Simulation summary

When Li3LuV4O12 in P1 is calculated with PBE+U, the largest atomic spin magnetic moment is 0.990 μB.

When Mn4Al6WO16 in I-4 is calculated with PBE+U, the largest atomic spin magnetic moment is 4.620 μB.

Experimentally, CsVBr3 (CsNiCl3 type, P63/mmc) has an ordered moment of 1.8 μB (for V, extrapolated to 0 K, neutron diffraction). We ran DFT-PBEsol on CsVBr3 in P63/mmc (spins alternating (0001) planes) and found that its largest atomic spin magnetic moment is 2.287 μB and its energy difference E − E_FM (reference initialized as FM) is -203.6 meV per V atom.

When V9Ga2Sn in Pmmm is calculated with DFT-PBE, the largest atomic spin magnetic moment is 0.010 μB.

When BaMn4Sb12 in Im-3 is calculated with DFT-PBE, the largest atomic spin magnetic moment is 1.870 μB.

When F7NiTl4 in F-43m is calculated with DFT-r2SCAN, the largest atomic spin magnetic moment is 1.460 μB.

When HgMnS2 in Cm (-1.6% biaxial strain in the (001) plane) is calculated with RPBE, the largest atomic spin magnetic moment is 4.425 μB.

When LaFe3B4O12 in R32 is calculated with DFT-HSE06 (remark: not the ground state), the largest atomic spin magnetic moment is 4.285 μB.

When Ba3CaMn4O12 in P-3m1 is calculated with PBEsol+U (remark: not the ground state), the largest atomic spin magnetic moment is 2.874 μB.

We ran PBE+U on BaEu2Ir4Si16 in I4/mmm and found that its largest atomic spin magnetic moment is 6.680 μB.

When MnSbS2Br in C2/m (spins ferromagnetic) is calculated with DFT-r2SCAN, the largest atomic spin magnetic moment is 4.443 μB.

We ran DFT-PBE on Fe3Sc2Si in P63/mmc and found that its largest atomic spin magnetic moment is 1.600 μB.

When Cs2MnTe2 in Ibam (-4.5% uniaxial strain along [010]) is calculated with DFT-r2SCAN, the largest atomic spin magnetic moment is 4.388 μB, the energy relative to the unstrained structure is 8.155 meV/atom and the uniaxial normal stress (compression negative) is -1.331 GPa.

When FeNiO4V in Cc is calculated with PBE+U, the largest atomic spin magnetic moment is 4.270 μB.

We ran DFT-PBEsol on NbO8Ti3 in C222 and found that its largest atomic spin magnetic moment is 0.030 μB.

Measurements on unstrained NaCrSe2 (R-3m) find an ordered moment of 2.36 μB (for Cr, powder neutron diffraction). We ran PBE+U on NaCrSe2 in R-3m (+2% biaxial strain in the (0001) plane) and found that its largest atomic spin magnetic moment is 3.366 μB.

When LiMn2Na13O9 in P3 is calculated with PBE+U, the largest atomic spin magnetic moment is 4.510 μB.

We ran DFT-r2SCAN on Ba3TaTi2O9 in P4/mmm (-4.5% uniaxial strain along [100]) and found that its largest atomic spin magnetic moment is 0.365 μB.

We ran DFT-PBEsol on K2NiF4-type F4MnRb2 and found that its largest atomic spin magnetic moment is 4.094 μB.

We ran DFT-PBE on a nanosheet of BrCrO (isotropic in-plane strain of +1.5%) and found that its largest atomic spin magnetic moment is 2.587 μB.

When GaMg2NiO5 in Ima2 is calculated with DFT-r2SCAN, the largest atomic spin magnetic moment is 0.970 μB.

We ran DFT-PBE on TaCo2 in Fd-3m (on the lattice of TaV2) (remark: doubtful) and found that its largest atomic spin magnetic moment is 0.001 μB and its spin polarization near the Fermi level is -18.11 %.

When TlCrOF3 in P21 is calculated with DFT-r2SCAN, the largest atomic spin magnetic moment is 2.310 μB.

We ran DFT-r2SCAN on Ca3Mn2O7 in Cmc21 and found that its largest atomic spin magnetic moment is 2.840 μB.

When Fe4SrZr in F-43m (FM state) is calculated with DFT-PBE, the largest atomic spin magnetic moment is 2.100 μB.

When MnS4Sc2 (Fd-3m) is measured, the ordered moment is 5.27 μB (cubic spinel, single crystal, for Mn, 1.38 K, single-crystal neutron diffraction refinement). We ran DFT-HSE06 on thiospinel MnS4Sc2 and found that its largest atomic spin magnetic moment is 4.460 μB.

When InMnP2Rb2 in Cmce is calculated with DFT-PBE, the largest atomic spin magnetic moment is 3.620 μB.

We ran DFT-PBE on Co9In2Y in P4/mbm and found that its largest atomic spin magnetic moment is 1.500 μB.

We ran DFT-PBE on Co7NiP4 in Pm and found that its largest atomic spin magnetic moment is 0.010 μB.

We ran DFT-r2SCAN on MnNiO4Zn in P4322 and found that its largest atomic spin magnetic moment is 2.950 μB.

When Eu2NiGa3 in P63/mmc is calculated with PBE+U, the largest atomic spin magnetic moment is 6.740 μB.

We ran optB86b-vdW on ReS8Ti3 in P-6m2 and found that its largest atomic spin magnetic moment is 0.000 μB.